Computed values

## LaMgNi4 (space group F-43m, no. 216)
r2SCAN results
shear modulus: 48 GPa
Young's modulus: 127 GPa

## MgBe2Se3 (space group Cmc2_1, no. 36)
r2SCAN results
shear modulus: 36 GPa
Young's modulus: 91 GPa

## Ti4Ta2C5 (space group C2/m, no. 12)
r2SCAN+DMFT at 600 K with a fixed double counting, paramagnetic results
paramagnet's gap by DMFT: 0.0 eV
mass enhancement by DMFT: 1.08
electronic heat capacity coefficient γ by DMFT, per formula unit: 8.3 mJ/(mol K²)
largest instantaneous local moment along one axis by DMFT: 1.51 μB
paramagnet's largest lasting local moment along one axis by DMFT: 0.04 μB

## MgMnTe2(112) surface (space group P-4m2, no. 115)
r2SCAN+rVV10 results
surface energy: 0.49 J/m²

## spinel MnRh2O4
spin-polarised G0W0 from HSE06 (with r2SCAN+U's spin-orbit coupling added) results
splitting of the conduction edge between the spins by G0W0 from HSE06 with spin-orbit coupling: 0.00 eV
band gap by G0W0 from HSE06 with spin-orbit coupling: 3.15 eV
margin from the conduction edge up to the lowest empty d level by G0W0 from HSE06 with spin-orbit coupling: 0.00 eV

## NaInTe2 (space group I4/mcm, no. 140)
HSE06 results
volume: 31.6 Å³ per atom
measured: volume 31.53 Å³/atom (diffraction)

## davidlloydite (Zn3(AsO4)2·4H2O)
r2SCAN+rVV10 results
net moment: 0.00 μB per atom

## Ba3ScB9O18 (space group P6_3/m, no. 176)
diffusion Monte Carlo on cohesion (with LDA's fixed nodes, against r2SCAN) results
correction by diffusion Monte Carlo to the cohesive energy: -0.05 eV per atom

## Zr6Ru7Ga16 (space group Fm-3m, no. 225)
r2SCAN results
energy of formation: -0.52 eV per atom

## Gd2IrHg (space group P4/mmm), (102) surface
r2SCAN+rVV10 results
surface energy: 1.14 J/m²

## YB6 (space group Pm-3m, no. 221)
r2SCAN results
energy of formation: -0.46 eV per atom

## Sc2TeSe2 (space group Fddd, no. 70)
r2SCAN results
net moment: 0.00 μB per atom